Computed values

formula; space group; case; theory; remark; result; measured
Rb2CuNiF6; Fm-3m; -; PBEsol+SOC; -; magnetization M 0.10 μB per atom; -
Zr2InTe4; P2/m; -; optB88-vdW; doubtful: it includes the strain energy of another functional's geometry; E_form -0.77 eV/atom; -
Y4PtAl3; Pmm2; -4.5% equibiaxial strain in (010), other strain components zero; r²SCAN; -; "N(E) within ~0.2 eV of EF 0.749 states/eV per atom; strain energy 55.22 meV atom⁻¹; ⟨σ∥⟩ (tension positive) -8.990 GPa"; -
Zn7BeSe7Te; P3m1; -; PBEsol; -; harmonic mean of the directional hole effective masses 0.288 m₀; -
Zr2TaTe6; C2/m; under +4.5% shear between [100] and [010]; LDA; -; N(E) within ~0.2 eV of EF 0.483 states/eV per atom; -
ZrPtSe3Te; Cm; at p = 1.5 GPa; HSE06; -; N(E) within ~0.2 eV of EF 0.097 states/eV per atom; -
CaCdAl4Ge2; R-3m; -; BEEF-vdW; -; E_form -0.07 eV/atom; -
HfMnRhFe; P4/nmm; -; PBEsol; -; V/N 14.1 Å^3/atom; -
UCu2P2; P-3m1; +2.25% equibiaxial strain in (10-10), other strain components zero; SevenNet-l3i5 (machine-learned potential); -; "strain energy 12.44 meV atom⁻¹; ⟨σ∥⟩ (tension positive) 5.056 GPa"; -
TiMnIrRu; P-43m; -; HSE03; -; magnetization M 1.09 μB per atom; -
CdNiOS; P4/nmm; -; MS2; doubtful: it includes the strain energy of another functional's geometry; E_form -0.57 eV/atom; -
Cd3HgSe4; Pm-3m; -; WC; -; N(E) within ~0.2 eV of EF 0.242 states/eV per atom; -
Cu2HgSnS4; Ama2; -; SCAN+rVV10; doubtful: it includes the strain energy of another functional's geometry; E_form -0.32 eV/atom; -
RbHg2ScTe4; I222; -; r²SCAN; -; V/N 40.0 Å^3/atom; -
ZrNbO4; R-3m; -; SevenNet-l3i5 (machine-learned potential); -; bulk modulus B0 247 GPa; -
Sc4InSeS2; P2/m; -; LDA; doubtful: it includes the strain energy of another functional's geometry; E_form -1.53 eV/atom; -
Mn2Rh5Cu; I4/mmm; -; PET-OMat-S (machine-learned potential); not the ground state; bulk modulus B0 167 GPa; -
GeSi3C3Sn; P3m1; -3% uniaxial strain along [0001], other dimensions held; PBEsol; -; "N(E) within ~0.4 eV of EF 0.128 states/eV per atom; uniaxial stress σ (positive in tension) -10.15 GPa"; -
magnesium phosphide (Mg3P2); C2/m; -1.6% equibiaxial strain in (001); HSE06; -; calculated band gap Eg 2.03 eV; unstrained Mg3P2 (Ia-3): band gap = 1.6 eV (approximate value)
LiY2Cu2; P4/mbm; at p = 8 GPa; PBEsol; doubtful; N(E) within ~0.2 eV of EF 0.721 states/eV per atom; -
Mg2Ge5ZnO8; P4mm; at p = 2 GPa; rev-vdW-DF2; -; "lowest photon energy hν with α ≥ 10 μm⁻¹ 2.668 eV; reflectance at 589 nm 23.78 %; RI at 589 nm 2.880; extinction coefficient at 589 nm 0.244; RI at 193 nm 1.912; extinction coefficient at 193 nm 1.476"; -
PdTe5; C2/m; +2% equibiaxial strain in (001), other strain components zero; rSCAN; -; N(E) within ~0.2 eV of EF 0.124 states/eV per atom; -
ZrVS2Se2; P-6m2; -; r²SCAN+D3(BJ); -; "density ρ 4.726 g cm⁻³; average nearest-neighbor distance ⟨dNN⟩ 2.547 Å; a 3.466 Å; c 12.30 Å; average distance from the Zr site to its 6 nearest neighbors 2.648 Å"; -
Rb2MoOCl5; I4mm; -1% biaxial strain in the (110) plane; PBEsol; doubtful; electron band mass 1.68 m₀; -
rhodium aluminide (RhAl); P213; lattice parameters set to PdAl values; r²SCAN; -; bulk modulus B0 156 GPa; -
Hf2Ti2Ge3; C2/m; -; r²SCAN; -; "density ρ 8.998 g cm⁻³; average nearest-neighbor distance ⟨dNN⟩ 2.652 Å; a 10.18 Å; unit-cell edge length b 3.732 Å; c 6.924 Å; angle β between the conventional lattice vectors a and c 109.8 degrees"; -
C23H11F5Te2S2; P-1; -; LDA; -; E_form -0.13 eV/atom; -
C12H24MnN6O2S4; P21/c; at p = 4 GPa; rVV10; doubtful: the cell isn't fully relaxed; magnetization M 0.10 μB per atom; -
LiAs3O8; C2/m; -; r²SCAN; -; calculated band gap Eg 1.98 eV; -
Ca2BiSbO6; C2/m; -; PBEsol; doubtful; harmonic mean of the directional hole effective masses 1.278 m₀; -
cubic barium zirconate; -; initialized in Pm-3m symmetry; PBEsol; -; "density ρ 6.277 g cm⁻³; average nearest-neighbor distance ⟨dNN⟩ 2.264 Å; a 4.182 Å; minimum pair distance r_min around Zr sites 2.091 Å"; density = 6.23 g/cm³ (cubic perovskite, theoretical density), a = 4.192 Å (cubic perovskite, powder, 300 K, X-ray diffraction)
D022-TiNi3; -; -; LDA; -; E_form -0.47 eV/atom; TiNi3 (D024, P63/mmc): formation enthalpy = -140 kJ/mol